{"formula": "Er2S3", "sg": "Pnma", "xc": "r2SCAN", "formation energy [eV per atom]": -2.4}
{"formula": "Cu2WO4", "sg": "C2/c", "xc": "r2SCAN", "formation energy [eV per atom]": -1.5}
{"formula": "Al2BiAs", "sg": "I-42d", "xc": "r²SCAN+rVV10", "formation energy [eV per atom]": -0.3}
{"formula": "Re6C2N", "sg": "No. 189", "xc": "r2SCAN", "formation energy [eV per atom]": -0.1}
{"formula": "strontium dinitrate (Sr(NO3)2)", "sg": "No. 205", "xc": "r²SCAN+rVV10", "formation energy [eV per atom]": -1.2, "experimental value": "formation enthalpy = -982.36 kJ/mol (single crystal, 298.15 K)"}
{"formula": "ScNbFeAl3 intermetallic", "sg": "No. 8", "xc": "r2SCAN", "formation energy [eV per atom]": -0.4}
{"formula": "Ag15Au2Ir15S32 (silver gold iridium sulfide)", "sg": "No. 12", "xc": "r²SCANh", "formation energy [eV per atom]": -0.4}
{"formula": "diindium trisulfide (In2S3)", "sg": "No. 36", "xc": "r²SCAN+rVV10", "formation energy [eV per atom]": -0.8, "experimental value": "In2S3 (I41/amd): formation enthalpy = -360 kJ/mol (298 K, thermochemical tables)"}
{"formula": "Li3BaCaPN4", "sg": "P21", "xc": "r2SCAN", "formation energy [eV per atom]": -1.0}
{"formula": "Rh5CuIn6", "sg": "Pmmn", "xc": "r²SCAN+rVV10", "formation energy [eV per atom]": -0.4}
{"formula": "TaMoC (tantalum molybdenum carbide)", "sg": "No. 157", "xc": "r2SCAN", "formation energy [eV per atom]": -0.4}
{"formula": "YWB4 (yttrium tungsten boride)", "sg": "No. 55", "xc": "HSEsol", "formation energy [eV per atom]": -0.7}